Computed values

| Compound | Space group | System | lab value | Theory | Remark | Result |
|---|---|---|---|---|---|---|
| orthorhombic SnO | Pmn2_1 | shear strain of +5.4% between the [001] and [100] directions | - | rev-vdW-DF2 | - | E_strain 3.987 meV/atom; σ_shear 1.158 GPa |
| tetragonal VSrN2 | P4/nmm | at p = 20 GPa | - | optB88-vdW | - | density of states within about 0.2 eV of the Fermi energy 0.660 states/eV per atom |
| CdHgSSe | Pmm2 | +1.2% biaxial strain in the (001) plane | - | PET-OMat-S (machine-learned potential) | - | E_strain 0.981 meV/atom; ⟨σ_∥⟩ (tension positive) 0.461 GPa |
| tetragonal BiLuNaI | P4/mmm | - | - | r2SCANh | - | calculated E_g 0.6 eV |
| CdZn3O4 | Cm | - | - | PBEsol | - | length of lattice vector a 12.17 Å; unit-cell edge length b 3.302 Å; c lattice constant 5.754 Å; D_calc 6.048 g/cm^3; avg. NN distance r_NN 1.992 Å; interaxial angle β in the conventional cell 117.7 ° |
| cubic SbNi3F12 | Im-3m | - | - | r2SCAN | - | total magnetic moment per atom 0.3 μ_B/atom |
| tetragonal ordered GaTe0.5S0.5 | P4/mmm | - | - | PBEsol | - | D_calc 5.854 g/cm^3; avg. NN distance r_NN 2.764 Å; length of lattice vector a 3.917 Å; c lattice constant 5.528 Å; mean distance between the gallium site and the 6 closest atoms 2.768 Å |
| Nb6GaPb | Pm-3 | - | - | MACE-MPA-0 (machine-learned potential) | - | aggregate compressional wave velocity V_P 4.752 km/s; transverse sound velocity v_t of the polycrystalline aggregate 2.573 km/s; Debye temperature from elastic constants 323.6 K |
| tetragonal TiBaO3 | P4mm | +0.5% biaxial strain parallel to (100) | unstrained TiBaO3 (tetragonal, P4mm): smallest direct gap = 3.05 eV (single crystal, 298 K, from k^2 extrapolation, optical absorption edge) | PBE0 | - | calculated E_g^dir 4.543 eV |
| InGaO3 | R-3 | +2.25% shear strain between [1-100] and [11-20] | - | LDA | doubtful | direction-averaged hole mass m_h (harmonic mean) 1.563 mₑ |
| monoclinic ZnNa2SiO4 | Pc | +1.2% biaxial strain parallel to (001) | - | revPBE | doubtful | direction-averaged hole mass m_h (harmonic mean) 4.956 mₑ |
| orthorhombic Zn5CdTe6 | Amm2 | - | - | r2SCAN+rVV10 | doubtful: it includes the strain energy of another functional's geometry | formation energy from the elements -0.2 eV/atom |
| tetragonal K2Mg2SbBi | P4mm | - | - | PET-OMat-S (machine-learned potential) | - | elastic stiffness c44 10.17 GPa |
| tetragonal FeSrO2 | P4/mmm | - | ordered moment = 3.6 μB (for Fe, at 10 K, by neutron diffraction, on a powder) | r2SCAN | - | density of states within about 0.2 eV of the Fermi energy 0.303 states/eV per atom; average electron speed at the Fermi level 3.718 10⁵ m/s; near-E_F spin polarization -62.97 %; max. atomic spin moment m_s 3.228 Bohr magnetons |
| Mg2TeS | P-4m2 | - | - | PBEsol | doubtful: it includes the strain energy of another functional's geometry | formation energy from the elements -1.1 eV/atom |
| C15 V2Zr | - | - | - | PET-OMat-S (machine-learned potential) | - | formation energy from the elements 0.0 eV/atom |
| InBSBr4 | F-43m | - | - | PBE | without LO-TO splitting | highest optical phonon frequency at Γ 566 cm^-1 |
| orthorhombic Ti5HfSi6 | Pmmm | at p = 20 GPa | - | WC | - | density of states within about 0.4 eV of the Fermi energy 0.505 states/eV per atom |
| hexagonal MoVTaP3 | P-6 | - | - | PET-OMAD-S (machine-learned potential) | - | formation energy from the elements -0.9 eV/atom |
| rhombohedral Zn2Mg5O7 | R-3m | - | - | SevenNet-l3i5 (machine-learned potential) | - | formation energy from the elements -2.3 eV/atom |
| B1 NaCl | - | - | formation enthalpy = -411 kJ/mol (298 K, thermochemical table) | PBE+D3(BJ) | - | formation energy from the elements -2.0 eV/atom |
| trigonal ScGe2SbS5 | P3m1 | - | - | rev-vdW-DF2 | - | formation energy from the elements -0.8 eV/atom |
| tetragonal Y8O8STe3 | P4/mmm | at p = 8 GPa | - | PBEsol | - | cell volume per atom 17 Å³ per atom |
| Co4GeSi3 | R3 | - | - | GFN1-xTB (tight binding) | - | cell volume per atom 12 Å³ per atom |